HISS predicts that Pb6SSe5 (#12) (ε_biax = +0.5% in the (100) plane) has a theoretical direct gap Eg,dir of 0.918 eV, a ΔE vs. the undeformed cell of 0.369 meV/atom and an average in-plane stress (tensile positive) of 0.411 GPa.
DFT (PBEsol) predicts that Ti3Rh2Pt (P4/mmm) (on the lattice of Sc3Rh2Pt) has a ρλ along the c-axis of 7.652 10⁻¹⁶ Ω m².
DFT-LDA predicts that B3GaAs4 (#156) has a near-Fermi-level density of states (DOS, window half-width ≈ 0.2 eV) of 0.109 states/eV per atom.
DFT (r2SCAN) predicts that LaYMgAl (#44) has a unit-cell edge length a of 5.349 angstrom, a unit-cell parameter b of 5.350 angstrom, a unit-cell parameter c of 7.574 angstrom, a calculated density of 4.277 g/cm^3, a mean nearest-neighbor separation of 3.277 angstrom and a mean separation ⟨d⟩ between magnesium and its 8 closest neighbors of 3.277 angstrom.
DFT (r2SCAN) predicts that MgTiNi4 (#216) has a theoretical band gap of 0.00 eV.
hybrid DFT (HSE06) gives Ge2SiN4 (Imma) (-2.25% biaxial strain in the (001) plane, other dimensions held) a theoretical direct gap Eg,dir of 3.913 eV.
DFT (PBEsol) predicts that ScRhCuAl (#216) has an E_form of -0.68 eV atom⁻¹.
DFT (r2SCAN) predicts that Hg3Zn5S5Se3 (#156) (ε_biax = +1.2% in the (0001) plane) has a lowest zone-center optical phonon frequency (negative if imaginary) of 11.95 1/cm.
DFT (r2SCAN) gives Sc4C3 (#220) a volume of 13.3 Å³/atom.
AM05 predicts that Rb2SrMgBi2 (#115) (keeping the Cs2SrMgBi2 lattice) (remark: without LO-TO splitting) has a highest-frequency Γ mode without LO–TO splitting of 169 1/cm.
DFT (PBEsol) gives BaSr2CoSi2O8 (#164) a volume of 12.9 Å³/atom.
Measurements on unstrained Nb2O5 (N, C2/m) find a highest zone-centre phonon of 995 cm⁻¹ (298 K). DFT (r2SCAN) gives Nb2O5 (#12) (ε_[001] = +3%, uniaxial) (remark: without LO-TO splitting) a highest-frequency Γ mode without LO–TO splitting of 967 1/cm.
DFT (PBEsol) predicts that SnGeN2 (I-42d) has a near-Fermi-level density of states (DOS, window half-width ≈ 0.2 eV) of 0.035 states/eV per atom.
DFT (r2SCAN) gives CaCd2Zn2S5 (#160) a mh* (harmonic average over directions) of 0.585 m₀.
DFT (PBEsol) gives Sr2CuAl (#160) a lowest zone-center optical phonon frequency (negative if imaginary) of 71.07 1/cm.
DFT-LDA gives CuGaGe (#216) an E_form of -0.04 eV atom⁻¹.
DFT (PBEsol) predicts that GaAl3SbAs3 (P3m1) has a volume of 24.3 Å³/atom.
r²SCAN+D3(BJ) gives ZnN6 (#14) a lowest zone-center optical phonon frequency (negative if imaginary) of 33.02 1/cm.
DFT (PBEsol) predicts that Mg2Zn2STeSe2 (#25) has a transverse elastic wave velocity in the polycrystal of 2.171 km/s and a Debye temperature derived from elastic moduli of 248.8 K.
hybrid DFT (HSE06) gives TlAlPAs (#160) a theoretical direct gap Eg,dir of 0.826 eV.
DFT (PBEsol) gives Pt2Au3 (#166) (ε_biax = -1% in the (0001) plane) a lowest zone-center optical phonon frequency (negative if imaginary) of 29.94 1/cm.
BLYP gives CaCuO2 (#123) a volume of 12.6 Å³/atom.
DFT (r2SCAN) predicts that Mg5CdZn2O8 (#123) (at 2.5 GPa) has a theoretical direct gap Eg,dir of 3.384 eV.
PET-OMAD-S (machine-learned potential) gives In2SSe2 (#8) an incompressibility of 23 GPa.
AM05 gives ScRu6P4 (#187) a volume of 13.4 Å³/atom.
PBEsol+SOC gives CaFeOSe (#4) a net magnetic moment μ of 0.00 Bohr magnetons per atom.
PET-OMAD-S+D3(BJ) (machine-learned potential) gives BeZn2Te3 (Imm2) a lowest zone-center optical phonon frequency (negative if imaginary) of 54.43 1/cm.
DFT (r2SCAN) gives PbS (P21/m) (at 1.5 GPa) a lowest zone-center optical phonon frequency (negative if imaginary) of 34.12 1/cm.
vdW-DF3-opt1 gives In4Te3 (#166) a near-Fermi-level density of states (DOS, window half-width ≈ 0.2 eV) of 0.498 states/eV per atom.
r²SCAN0 predicts that RbTlS (#156) has a theoretical band gap of 3.04 eV.
DFT (PBEsol) gives In2P2S2Te5Se (P1) (-0.5% uniaxial strain along [010]) a ΔE vs. the undeformed cell of 0.039 meV/atom and a longitudinal stress in uniaxial tension (+) or compression (−) of -0.091 GPa.
In the lab, unstrained Ni3Sn (P63/mmc) shows a volume of 12.89 Å³/atom (diffraction). r²SCAN+SOC gives Ni3Sn (#194) (ε_[1-100] = -2.4%, uniaxial) a volume of 12.4 Å³/atom.